Relaxed structures from a DFT study of Pb on Al's site in Y3Al5O12 (Ia-3d)

They can include metastable forms and reference structures, such as a clean host or a free molecule. Learned potentials proposed many of the starting structures, and made any amorphous part.

A periodic cell (Al39O96PbY24, atomic moments summing to 0.9 μB), relaxed in r2SCAN:
160
Lattice="0 0 -12.0104 0 12.0104 0 12.0104 0 0" pbc="T T T"
Y 9.01 4.512 -12.002
Al 8.996 7.504 -12.009
Al 3.116 10.488 -11.997
Y 3.097 1.532 -11.947
O 5.41 1.802 -11.631
O 6.602 4.227 -11.636
O 0.646 7.744 -11.649
O 11.197 9.944 -11.647
O 7.744 0.361 -11.364
O 4.22 5.647 -11.412
O 10.229 6.402 -11.395
O 2.067 11.647 -11.197
O 9.595 2.607 -10.815
O 8.397 8.64 -10.793
O 3.66 9.329 -10.792
O 2.466 3.414 -10.744
Al 6.011 3.022 -10.497
Y 0.063 3.098 -10.478
Al 11.996 8.894 -10.488
Y 6.004 8.985 -10.503
O 0.378 5.41 -10.208
O 6.376 6.612 -10.22
O 5.608 11.395 -10.229
O 11.647 0.813 -9.944
O 8.641 4.788 -9.616
O 2.634 7.223 -9.609
O 9.404 10.815 -9.596
O 3.414 1.266 -9.545
O 7.222 2.401 -9.377
O 4.816 3.642 -9.356
O 1.196 9.596 -9.404
O 10.791 8.351 -9.329
Al 3.039 3.039 -8.971
Al 9.008 2.997 -9.012
Al 1.513 6.011 -8.988
Y 4.51 6.02 -8.998
Al 7.505 6 -9.008
Y 10.503 6.007 -8.985
Al 2.998 9.009 -9.013
Al 9.013 9.012 -9.008
Al 4.507 12.009 -8.997
Y 7.498 12.001 -9.011
Al 10.488 0.014 -8.894
Y 1.532 0.064 -8.913
O 1.266 2.466 -8.596
O 10.792 3.613 -8.64
O 4.791 8.403 -8.627
O 7.223 9.617 -8.641
O 9.328 1.219 -8.351
O 2.654 4.817 -8.369
O 8.627 7.218 -8.402
O 3.37 10.793 -8.397
O 5.647 0.598 -7.79
O 6.378 5.403 -7.788
O 0.374 6.603 -7.783
O 11.649 11.364 -7.744
Y 6.019 3.012 -7.5
Al 12.009 3.014 -7.504
Y 0.008 9.011 -7.498
Al 6.011 9.009 -7.506
O 3.641 2.654 -7.194
O 8.402 3.383 -7.219
O 2.393 8.641 -7.223
O 9.608 9.377 -7.223
O 1.801 0.379 -6.6
O 10.22 5.634 -6.611
O 4.222 6.38 -6.608
O 7.783 11.636 -6.603
O 11.394 1.781 -6.402
O 0.598 4.221 -6.364
O 6.607 7.789 -6.379
O 5.398 10.221 -6.376
Al -0.001 0 -6.005
Al 6.005 0 -6.005
Al 3.022 1.514 -5.999
Y 8.985 1.507 -6.006
Y 3.012 4.51 -5.992
Al 9.007 4.505 -5.999
Al -0.001 6.005 -6.005
Al 6.005 6.005 -6.005
Al 3.002 7.506 -6.011
Y 8.998 7.501 -6.019
Y 3.025 10.503 -6.004
Al 8.988 10.497 -6.011
O 6.611 1.79 -5.634
O 5.402 4.222 -5.631
O 11.412 7.79 -5.647
O 0.615 10.23 -5.608
O 4.227 0.375 -5.408
O 7.788 5.631 -5.403
O 1.789 6.376 -5.399
O 10.208 11.632 -5.41
O 2.401 2.634 -4.788
O 9.616 3.369 -4.788
O 3.608 8.628 -4.792
O 8.368 9.357 -4.816
Al 5.999 3.003 -4.505
Y 12.001 3 -4.513
Al 0.001 8.997 -4.507
Y 5.991 8.998 -4.51
O 0.36 0.647 -4.266
O 11.635 5.408 -4.227
O 5.631 6.608 -4.222
O 6.363 11.413 -4.22
O 2.681 10.792 -3.66
O 8.64 1.217 -3.613
O 3.382 4.792 -3.609
O 9.355 7.194 -3.641
O 4.787 2.394 -3.369
O 7.218 3.608 -3.383
O 1.217 8.398 -3.371
O 10.743 9.545 -3.414
Y 10.477 11.947 -3.097
Al 1.521 11.997 -3.116
Y 4.512 0.009 -2.999
Al 7.503 0.002 -3.014
Al 2.997 2.998 -3.002
Al 9.012 3.002 -2.997
Y 1.506 6.004 -3.026
Al 4.504 6.011 -3.002
Y 7.5 5.991 -3.013
Al 10.497 5.999 -3.022
Al 3.002 9.013 -2.998
Al 8.97 8.971 -3.039
O 1.218 3.659 -2.682
O 7.193 8.369 -2.654
O 10.814 2.415 -2.607
O 4.787 9.609 -2.634
O 8.595 10.744 -2.466
O 2.606 1.196 -2.414
O 9.376 4.788 -2.401
O 3.368 7.223 -2.394
O 0.362 11.197 -2.067
O 6.402 0.616 -1.781
O 5.634 5.399 -1.79
O 11.631 6.6 -1.802
Y 6.006 3.026 -1.507
Al 0.013 3.116 -1.522
Y 11.947 8.913 -1.532
Al 5.998 8.988 -1.513
O 9.544 8.597 -1.266
O 8.35 2.682 -1.218
O 3.613 3.371 -1.218
O 2.415 9.404 -1.196
O 9.943 0.363 -0.813
O 1.781 5.608 -0.616
O 7.789 6.364 -0.598
O 4.266 11.65 -0.646
O 0.812 2.067 -0.363
O 11.363 4.266 -0.361
O 5.407 7.783 -0.375
O 6.599 10.209 -0.379
Y 8.912 10.479 -0.064
Pb 0 0 0
Al 6.005 0 0
Al 8.893 1.522 -0.014
Al 3.013 4.507 -0.002
Al 0 6.005 0
Al 6.005 6.005 0
Y 2.999 7.498 -0.009

A periodic cell (Al19O48PbY12, charge +1), relaxed in HSE06:
80
Lattice="6.0052 6.0052 -6.0052 6.0052 6.0052 6.0052 6.0052 -6.0052 -6.0052" pbc="T T T"
O 11.649 0.706 -10.06
Al 10.485 -0.002 -8.922
O 13.236 2.413 -8.629
O 9.345 1.215 -8.371
Al 12.004 2.992 -7.507
O 8.404 3.39 -7.21
O 7.784 -0.381 -6.616
O 6.712 -4.053 -6.371
O 11.403 1.778 -6.388
O 12.608 4.204 -6.369
Al 8.998 -1.499 -6.015
Al 6.006 0 -6.007
Y 8.989 1.5 -6.021
Al 9.096 4.478 -6.01
Y 14.912 4.472 -6.044
O 6.63 1.759 -5.648
O 10.211 -0.363 -5.411
O 13.771 6.365 -5.383
O 7.958 5.641 -5.301
O 8.42 -2.621 -4.783
O 14.409 2.634 -4.794
O 9.648 3.338 -4.793
Y 6.042 -2.897 -4.473
Al 6.009 2.916 -4.48
Y 11.999 2.984 -4.505
O 6.37 -0.595 -4.206
O 12.371 0.625 -4.248
O 11.63 5.397 -4.23
O 8.641 1.212 -3.61
O 15.403 4.802 -3.609
O 9.39 7.229 -3.595
O 7.21 3.607 -3.393
O 13.224 8.403 -3.374
O 4.792 2.364 -3.34
Y 10.478 -0.037 -3.106
Al 3.004 -3.002 -3.005
Y 4.505 0.014 -2.985
Al 7.507 0.008 -2.994
Al 3.004 3.003 -3.005
Al 9.009 3.002 -3.004
Al 10.512 5.998 -3.015
Y 13.511 5.992 -3.023
Y 7.543 6.04 -2.899
O 13.226 3.642 -2.668
O 4.794 -2.398 -2.635
O 10.808 2.397 -2.616
O 8.628 -1.224 -2.415
O 2.615 1.205 -2.4
O 9.379 4.792 -2.399
O 6.388 0.608 -1.779
O 5.647 5.382 -1.761
O 11.648 6.601 -1.803
Y 6.02 3.022 -1.502
Al 12.009 3.089 -1.529
Y 11.975 8.905 -1.536
O 8.37 2.667 -1.216
O 3.609 3.373 -1.215
O 9.598 8.626 -1.226
O 10.062 0.365 -0.706
O 4.248 -0.361 -0.626
O 7.808 6.369 -0.597
O 11.388 4.247 -0.362
Pb 0.002 0.001 -0.003
Al 6.007 0 -0.002
Y 3.109 1.534 0.033
Al 8.922 1.527 0.001
Y 9.028 4.506 0.011
Al 6.007 6.006 -0.001
Al 9.02 7.506 0.006
O 5.41 1.802 0.361
O 6.615 4.227 0.38
O 11.308 10.06 0.363
O 10.234 6.387 0.607
O 9.614 2.615 1.202
Al 6.014 3.013 1.498
O 8.673 4.791 2.362
O 4.782 3.591 2.619
Al 7.534 6.008 2.914
Al 3.004 3.002 3
O 6.372 5.3 4.053

A periodic cell (Al19O48PbY12, net moment 1 μB), relaxed in HSE06:
80
Lattice="6.0052 6.0052 -6.0052 6.0052 6.0052 6.0052 6.0052 -6.0052 -6.0052" pbc="T T T"
O 11.644 0.796 -9.96
Al 10.487 0.018 -8.899
O 13.247 2.431 -8.625
O 9.321 1.217 -8.35
Al 12.004 2.994 -7.518
O 8.421 3.402 -7.2
O 7.779 -0.398 -6.616
O 6.8 -3.95 -6.374
O 11.403 1.774 -6.408
O 12.603 4.202 -6.372
Y 14.926 4.479 -6.059
Al 8.998 -1.509 -6.016
Y 8.982 1.501 -6.017
Al 9.12 4.482 -5.991
O 6.651 1.744 -5.649
O 10.207 -0.363 -5.417
O 13.754 6.365 -5.363
O 8.059 5.64 -5.214
O 8.437 -2.616 -4.773
O 14.409 2.639 -4.794
O 9.67 3.317 -4.792
Y 6.053 -2.916 -4.481
Al 5.986 2.889 -4.486
Y 12.002 2.975 -4.512
O 12.37 0.646 -4.266
O 6.369 -0.591 -4.206
O 11.613 5.399 -4.236
O 8.644 1.215 -3.61
O 15.413 4.814 -3.592
O 9.395 7.242 -3.578
O 7.195 3.589 -3.406
O 13.224 8.404 -3.37
O 4.788 2.34 -3.32
Y 10.485 -0.049 -3.093
Y 4.507 0.008 -2.979
Al 7.514 0.006 -2.997
Al 9.008 3.003 -3.007
Al 10.502 5.999 -3.016
Y 13.51 5.997 -3.033
Y 7.53 6.054 -2.921
O 13.226 3.665 -2.693
O 4.79 -2.399 -2.643
O 10.82 2.417 -2.607
O 8.621 -1.237 -2.435
O 2.602 1.191 -2.421
O 9.372 4.791 -2.402
O 6.404 0.606 -1.777
O 11.648 6.597 -1.807
O 5.645 5.359 -1.748
Y 6.013 3.029 -1.503
Al 12.029 3.116 -1.527
Y 11.962 8.923 -1.529
O 8.346 2.689 -1.221
O 3.606 3.366 -1.219
O 9.579 8.62 -1.241
O 9.955 0.366 -0.8
O 4.261 -0.361 -0.65
O 7.808 6.368 -0.596
O 11.364 4.261 -0.363
Al 6.005 0 -0.004
Y 3.089 1.525 0.043
Al 8.894 1.523 -0.023
Y 9.034 4.507 0.004
Al 6.005 6.005 -0.004
Al 12.01 6.005 -0.004
Al 9.017 7.514 0.003
O 5.413 1.803 0.358
O 6.612 4.232 0.393
O 11.214 9.955 0.362
O 10.237 6.403 0.603
O 9.593 2.603 1.187
Al 6.012 3.012 1.504
O 8.694 4.789 2.336
O 4.768 3.573 2.611
Al 7.527 5.987 2.886
Al 3.002 3.002 2.999
Al 9.007 3.003 2.998
Al 9.008 9.008 2.998
O 6.37 5.209 3.947
Pb 6.005 6.004 6.001

A periodic cell (Al19O48PbY12, charge -1), relaxed in HSE06:
80
Lattice="6.0052 6.0052 -6.0052 6.0052 6.0052 6.0052 6.0052 -6.0052 -6.0052" pbc="T T T"
O 11.646 0.877 -9.856
Al 10.495 0.037 -8.873
O 13.262 2.454 -8.616
O 9.306 1.219 -8.328
Al 12.004 2.992 -7.525
O 8.44 3.414 -7.186
O 7.775 -0.413 -6.613
O 6.881 -3.851 -6.373
O 11.405 1.769 -6.419
O 12.598 4.199 -6.371
Y 14.943 4.487 -6.074
Al 8.999 -1.518 -6.015
Al 6.006 0 -6.007
Y 8.977 1.496 -6.011
Al 9.146 4.489 -5.97
O 6.673 1.73 -5.648
O 10.206 -0.365 -5.421
O 13.742 6.364 -5.341
O 8.161 5.64 -5.132
O 8.459 -2.608 -4.756
O 14.407 2.643 -4.789
O 9.69 3.298 -4.789
Y 6.073 -2.931 -4.489
Al 5.969 2.866 -4.491
Y 12.008 2.968 -4.508
O 12.372 0.666 -4.276
O 6.371 -0.585 -4.2
O 11.599 5.399 -4.239
O 8.648 1.22 -3.613
O 15.427 4.826 -3.575
O 9.403 7.256 -3.554
O 7.186 3.572 -3.417
O 13.23 8.401 -3.366
O 4.789 2.322 -3.299
Y 10.492 -0.065 -3.078
Al 3.004 -3.002 -3.005
Y 4.505 0.004 -2.972
Al 7.525 0.009 -2.994
Al 3.004 3.003 -3.004
Al 9.009 3.003 -3.004
Al 10.494 5.997 -3.015
Y 13.511 6.003 -3.036
Y 7.526 6.072 -2.93
O 13.23 3.685 -2.709
O 4.789 -2.395 -2.644
O 10.832 2.433 -2.592
O 8.616 -1.25 -2.454
O 2.591 1.181 -2.434
O 9.37 4.787 -2.397
O 6.419 0.606 -1.771
O 11.647 6.591 -1.807
O 5.647 5.34 -1.732
Y 6.01 3.037 -1.498
Al 12.049 3.139 -1.519
Y 11.947 8.935 -1.522
O 9.559 8.614 -1.252
O 8.329 2.707 -1.22
O 3.611 3.364 -1.221
O 9.858 0.366 -0.877
O 4.277 -0.359 -0.668
O 7.812 6.371 -0.588
O 11.345 4.275 -0.36
Pb 0.001 0 -0.001
Al 6.007 0 -0.002
Al 8.872 1.517 -0.039
Y 9.041 4.51 0.001
Al 6.007 6.005 -0.001
Al 9.02 7.524 0.007
Y 3.077 1.52 0.064
O 5.42 1.806 0.362
O 6.614 4.236 0.411
O 11.137 9.855 0.363
O 10.244 6.419 0.605
O 9.579 2.591 1.178
Al 6.015 3.013 1.516
O 8.713 4.786 2.32
O 4.757 3.553 2.607
Al 7.524 5.968 2.865
Al 3.005 3.003 3.001
O 6.372 5.131 3.849

A periodic cell (Al19O48PbY12, charge +1), relaxed in DD-RSH-CAM:
80
Lattice="6.0052 6.0052 -6.0052 6.0052 6.0052 6.0052 6.0052 -6.0052 -6.0052" pbc="T T T"
O 11.651 0.683 -10.063
Al 10.487 -0.002 -8.922
O 13.234 2.427 -8.632
O 9.344 1.211 -8.384
Al 12.005 2.993 -7.508
O 8.424 3.388 -7.209
O 7.788 -0.38 -6.601
O 6.689 -4.055 -6.368
O 11.418 1.781 -6.387
O 12.598 4.2 -6.368
Y 14.906 4.471 -6.05
Al 8.999 -1.501 -6.014
Al 6.007 0 -6.007
Y 8.989 1.5 -6.021
Al 9.096 4.48 -6.009
O 6.617 1.758 -5.649
O 10.207 -0.361 -5.421
O 13.769 6.364 -5.396
O 7.957 5.645 -5.325
O 8.433 -2.625 -4.785
O 14.424 2.638 -4.798
O 9.635 3.338 -4.796
Y 6.048 -2.893 -4.472
Al 6.009 2.915 -4.483
Y 11.997 2.982 -4.507
O 6.369 -0.585 -4.203
O 12.37 0.611 -4.249
O 11.632 5.412 -4.226
O 8.645 1.209 -3.596
O 15.4 4.804 -3.59
O 9.387 7.227 -3.581
O 7.208 3.588 -3.39
O 13.22 8.417 -3.369
O 4.796 2.378 -3.339
Y 10.477 -0.042 -3.113
Al 3.004 -3.002 -3.005
Y 4.508 0.015 -2.984
Al 7.508 0.007 -2.994
Al 3.004 3.003 -3.004
Al 9.009 3.003 -3.004
Al 10.511 5.998 -3.015
Y 13.512 5.991 -3.024
Y 7.541 6.047 -2.894
O 13.222 3.629 -2.67
O 4.798 -2.411 -2.639
O 10.81 2.417 -2.619
O 8.632 -1.222 -2.428
O 2.618 1.202 -2.42
O 9.374 4.797 -2.413
O 6.387 0.593 -1.782
O 5.648 5.395 -1.759
O 11.65 6.591 -1.806
Y 6.021 3.023 -1.501
Al 12.01 3.09 -1.526
Y 11.969 8.9 -1.536
O 8.384 2.668 -1.212
O 3.595 3.368 -1.211
O 9.585 8.63 -1.224
O 10.062 0.361 -0.684
O 4.249 -0.359 -0.612
O 7.811 6.368 -0.587
O 11.402 4.248 -0.36
Pb 0.002 0 -0.002
Al 6.007 0 -0.002
Y 3.114 1.535 0.04
Al 8.922 1.525 0.001
Y 9.029 4.506 0.012
Al 6.007 6.005 -0.002
Al 9.02 7.507 0.006
O 5.421 1.805 0.36
O 6.6 4.225 0.378
O 11.33 10.061 0.36
O 10.231 6.385 0.592
O 9.594 2.618 1.2
Al 6.014 3.013 1.499
O 8.674 4.795 2.376
O 4.785 3.578 2.623
Al 7.531 6.008 2.913
Al 3.004 3.003 3.001
O 6.368 5.323 4.054

A periodic cell (Al19O48PbY12, net moment 1 μB), relaxed in DD-RSH-CAM with forces of up to 0.13 eV/Å left:
80
Lattice="6.0052 6.0052 -6.0052 6.0052 6.0052 6.0052 6.0052 -6.0052 -6.0052" pbc="T T T"
O 11.646 0.779 -9.96
Al 10.488 0.022 -8.896
O 13.245 2.445 -8.628
O 9.32 1.216 -8.359
Al 12.004 2.995 -7.518
O 8.442 3.4 -7.197
O 7.781 -0.396 -6.6
O 6.783 -3.95 -6.372
O 11.419 1.776 -6.407
O 12.594 4.198 -6.369
Y 14.925 4.479 -6.062
Al 8.999 -1.508 -6.015
Y 8.978 1.502 -6.018
Al 9.123 4.483 -5.987
O 6.638 1.742 -5.65
O 10.204 -0.36 -5.426
O 13.752 6.364 -5.377
O 8.058 5.641 -5.231
O 8.452 -2.62 -4.776
O 14.423 2.643 -4.799
O 9.661 3.316 -4.793
Y 6.056 -2.914 -4.48
Al 5.983 2.886 -4.487
Y 12.001 2.971 -4.511
O 12.369 0.632 -4.267
O 6.366 -0.582 -4.203
O 11.615 5.415 -4.233
O 8.648 1.211 -3.596
O 15.411 4.817 -3.571
O 9.392 7.239 -3.564
O 7.192 3.568 -3.404
O 13.22 8.418 -3.366
O 4.789 2.349 -3.319
Y 10.484 -0.052 -3.094
Y 4.504 0.009 -2.976
Al 7.513 0.006 -2.998
Al 9.008 3.003 -3.007
Al 10.503 5.999 -3.015
Y 13.513 5.996 -3.037
Y 7.531 6.056 -2.919
O 13.225 3.656 -2.695
O 4.794 -2.413 -2.647
O 10.823 2.438 -2.609
O 8.625 -1.234 -2.45
O 2.603 1.188 -2.442
O 9.368 4.795 -2.417
O 6.402 0.59 -1.78
O 11.65 6.588 -1.811
O 5.645 5.373 -1.747
Y 6.014 3.032 -1.505
Al 12.033 3.119 -1.525
Y 11.959 8.922 -1.529
O 8.355 2.691 -1.22
O 3.591 3.362 -1.215
O 9.564 8.623 -1.238
O 9.956 0.365 -0.783
O 4.263 -0.36 -0.636
O 7.811 6.365 -0.587
O 11.378 4.263 -0.362
Al 6.005 -0.001 -0.004
Y 3.091 1.524 0.046
Al 8.891 1.522 -0.026
Y 9.037 4.506 0.005
Al 6.005 6.005 -0.004
Al 12.01 6.005 -0.004
Al 9.016 7.513 0.002
O 5.422 1.806 0.356
O 6.596 4.229 0.391
O 11.231 9.956 0.361
O 10.234 6.401 0.587
O 9.572 2.605 1.183
Al 6.011 3.011 1.503
O 8.695 4.79 2.345
O 4.771 3.558 2.615
Al 7.526 5.983 2.882
Al 3.003 3.003 2.999
Al 9.007 3.003 2.998
Al 9.008 9.008 2.998
O 6.368 5.227 3.947
Pb 6.005 6.003 6.001

A periodic cell (Al19O48PbY12, charge -1), relaxed in DD-RSH-CAM with forces of up to 0.13 eV/Å left:
80
Lattice="6.0052 6.0052 -6.0052 6.0052 6.0052 6.0052 6.0052 -6.0052 -6.0052" pbc="T T T"
O 11.65 0.866 -9.851
Al 10.498 0.044 -8.866
O 13.26 2.47 -8.619
O 9.305 1.22 -8.334
Al 12.004 2.993 -7.524
O 8.463 3.415 -7.181
O 7.777 -0.412 -6.597
O 6.871 -3.846 -6.37
O 11.42 1.772 -6.418
O 12.589 4.195 -6.368
Y 14.941 4.484 -6.079
Al 9 -1.518 -6.015
Al 6.007 0 -6.007
Y 8.972 1.498 -6.011
Al 9.153 4.492 -5.963
O 6.661 1.726 -5.65
O 10.203 -0.362 -5.431
O 13.738 6.362 -5.352
O 8.166 5.643 -5.142
O 8.476 -2.612 -4.759
O 14.42 2.647 -4.792
O 9.684 3.298 -4.788
Y 6.078 -2.929 -4.486
Al 5.963 2.859 -4.493
Y 12.007 2.963 -4.506
O 12.369 0.654 -4.28
O 6.367 -0.576 -4.196
O 11.6 5.415 -4.236
O 8.651 1.216 -3.6
O 15.428 4.831 -3.552
O 9.4 7.253 -3.538
O 7.181 3.549 -3.418
O 13.227 8.414 -3.363
O 4.788 2.328 -3.299
Y 10.488 -0.07 -3.081
Al 3.004 -3.002 -3.005
Y 4.502 0.005 -2.967
Al 7.525 0.008 -2.995
Al 3.004 3.003 -3.004
Al 9.009 3.003 -3.004
Al 10.494 5.998 -3.014
Y 13.513 6.003 -3.04
Y 7.53 6.076 -2.927
O 13.231 3.679 -2.71
O 4.792 -2.408 -2.647
O 10.837 2.455 -2.591
O 8.619 -1.248 -2.47
O 2.589 1.176 -2.457
O 9.367 4.79 -2.41
O 6.418 0.59 -1.773
O 11.65 6.581 -1.811
O 5.649 5.351 -1.729
Y 6.011 3.043 -1.501
Al 12.056 3.147 -1.516
Y 11.942 8.933 -1.525
O 8.335 2.708 -1.221
O 3.598 3.36 -1.217
O 9.543 8.617 -1.249
O 9.853 0.363 -0.867
O 4.281 -0.357 -0.657
O 7.815 6.369 -0.578
O 11.357 4.278 -0.358
Pb 0 0 -0.001
Al 6.007 0 -0.002
Al 8.865 1.514 -0.046
Y 9.046 4.508 0.002
Al 6.006 6.005 -0.001
Al 9.019 7.523 0.006
Y 3.079 1.523 0.069
O 5.43 1.81 0.359
O 6.598 4.234 0.41
O 11.148 9.85 0.36
O 10.241 6.418 0.589
O 9.556 2.59 1.172
Al 6.014 3.012 1.515
O 8.713 4.785 2.325
O 4.76 3.537 2.611
Al 7.521 5.962 2.857
Al 3.005 3.003 3.001
O 6.369 5.141 3.843
